Q: What does r²SCAN+rVV10 give for O5 Pt1 Sn3 (P2/m, monoclinic)?
A: The net moment is 0.0 μB/atom.

Task: estimate the r²SCAN+U result for InVO3 (P2/c).
Answer: density 6.20 g/cm³ and energy above competing phases 50 meV/atom

Experiment gives SnSe (Fm-3m) a volume of 27.27 Å³/atom (diffraction).
Task: estimate the vdW-DF3-opt2 result for alpha-SnSe (Pnma).
Answer: volume 27 Å³/atom

Q: What does r²SCAN+U give for Cu7 O6 V2 (P-3, trigonal)?
A: The energy of formation is -1.1 eV/atom.

Task: estimate the r²SCAN+rVV10 result for Te5 Ti4 (C2/c, monoclinic) (remark: the magnetic order is undecided).
Answer: net moment 0.0 μB/atom

Q: What does DFT-HSE06 give for K1 La1 O6 V1 W1 (R-3, rhombohedral)?
A: The energy of formation is -2.6 eV/atom.

Q: What does r²SCAN+U give for Lu2 Ni1 O4 (Pbca, orthorhombic)?
A: The density is 9.57 g/cm³ and the energy above competing phases is 83 meV/atom.

Experimentally, GaPO4 (trigonal, P3121) has a formation enthalpy of -1413 kJ/mol, or -2.441 eV/atom.
Q: What does DFT-r2SCAN give for GaPO4 (gallium orthophosphate) (I41, tetragonal)?
A: The energy of formation is -2.1 eV/atom.